Computed values

Experiment gives VRh (P4/mmm) a volume of 13.58 Å³/atom (diffraction). Calculations on L10 VRh with WC yield an average volume per atom of 13 A^3/atom.

Calculations on Sc3IrRhPb in I4/mmm (I4/mmm order with 100% unlike pairs) with r2SCAN yield an average volume per atom of 19 A^3/atom.

With SevenNet-0 (machine-learned potential), we obtain for HfZrO4 in P4/nmm an average volume per atom of 11 A^3/atom.

Experimentally, NbCl5 (C2/m) has a volume of 26.79 Å³/atom (diffraction). Calculations on niobium(V) chloride (NbCl5) in P63/mmc, no. 194 with MACE-MPA-0+D3(BJ) (machine-learned potential) yield an average volume per atom of 32 A^3/atom.

In the lab, SrAu5 (P6/mmm) shows a volume of 21.10 Å³/atom (diffraction). With PET-OMat-S (machine-learned potential), we obtain for SrAu5 in P6/mmm, no. 191 an average volume per atom of 22 A^3/atom.

Calculations on PbZn4S3Te2 in I4/mmm, no. 139 with PBEsol yield an average volume per atom of 21 A^3/atom.

With HSE06, we obtain for potassium tetratitanate (K2Ti4O9) in C2/m, no. 12 (under 16 GPa pressure) an average volume per atom of 11 A^3/atom.

Calculations on Cu2InAlO4 in P2/m with SevenNet-l3i5 (machine-learned potential) yield an average volume per atom of 12 A^3/atom.

With vdW-DF, we obtain for TiMo in C2/m an average volume per atom of 17 A^3/atom.

With PBEsol, we obtain for Pb2ZrO2Se2 in I4/mmm, no. 139 (uniaxially strained by +1% along [110]) an average volume per atom of 20 A^3/atom.

With HSE06, we obtain for MnMoP2 in P63/mmc, no. 194 (remark: doubtful) an average volume per atom of 16 A^3/atom.

With PBEsol, we obtain for RuSi3O8 in Immm, no. 71 an average volume per atom of 9 A^3/atom.

With PET-OMat-S (machine-learned potential), we obtain for ordered Al0.5In0.5B4P3Sb2 in Pm, no. 6 (uniaxially strained by +2% along [010]) an average volume per atom of 17 A^3/atom.

With r2SCAN, we obtain for Sc5Zn4Al in P4/mmm, no. 123 an average volume per atom of 19 A^3/atom.

Calculations on RuPt3Al4 in P4/mmm with HSE12s yield an average volume per atom of 14 A^3/atom.

With TM, we obtain for Nb5W in Cmmm, no. 65 an average volume per atom of 17 A^3/atom.

Calculations on carbon diselenide (CSe2) in P42/mnm, no. 136 (under 2 GPa pressure) with rVV10 yield an average volume per atom of 25 A^3/atom.

With PBEsol, we obtain for NbWRu2Rh2 in Imm2 an average volume per atom of 15 A^3/atom.

Calculations on lanthanum yttriate (LaYO3) in R3, no. 146 with HSE06 yield an average volume per atom of 16 A^3/atom.

With SG4, we obtain for In2Ga5P5Sb2 in R3m, no. 160 (under 1.5 GPa pressure) an average volume per atom of 23 A^3/atom.

Calculations on Co2Ti3Al3 in P4/mmm, no. 123 with PBEsol yield an average volume per atom of 14 A^3/atom.

With PBEsol, we obtain for Sr2Pt6Si in C2/m an average volume per atom of 18 A^3/atom.

Calculations on Nb3Ru in Pm-3n, no. 223 (uniaxially strained by +1% along [111]) with PBEsol yield an average volume per atom of 17 A^3/atom.

Calculations on BaNiGe2 in R-3m, no. 166 with PBEsol yield an average volume per atom of 21 A^3/atom.

Calculations on KBiHf2O6 in R3, no. 146 with LAK yield an average volume per atom of 14 A^3/atom.

With PBEsol, we obtain for FeCoSi in Pnma, no. 62 (remark: doubtful: the run may have ended in a false, metastable or unconverged electronic or spin state) an average volume per atom of 10 A^3/atom.

Calculations on LaTaN2O in Fmmm, no. 69 ((100) biaxial strain, ε = +1%) with r2SCAN yield an average volume per atom of 13 A^3/atom.

Measurements on PuSb (Fm-3m) find a volume of 30.39 Å³/atom (diffraction). Calculations on plutonium antimonide (PuSb) in P4/mmm, no. 123 with MACE-MPA-0 (machine-learned potential) yield an average volume per atom of 27 A^3/atom.

With PET-OMAD-S (machine-learned potential), we obtain for Cu3AgZn2Si2Te8 in C2 an average volume per atom of 27 A^3/atom.

Calculations on ScPt6Ag in P4/mmm, no. 123 with r²SCAN-L yield an average volume per atom of 16 A^3/atom.

With r2SCAN, we obtain for La4Y3AlO12 in P-1, no. 2 ((100) biaxial strain, ε = +2.4%) an average volume per atom of 15 A^3/atom.

With SCAN, we obtain for ordered YTa0.5Nb0.5Si in P-4m2, no. 115 an average volume per atom of 21 A^3/atom.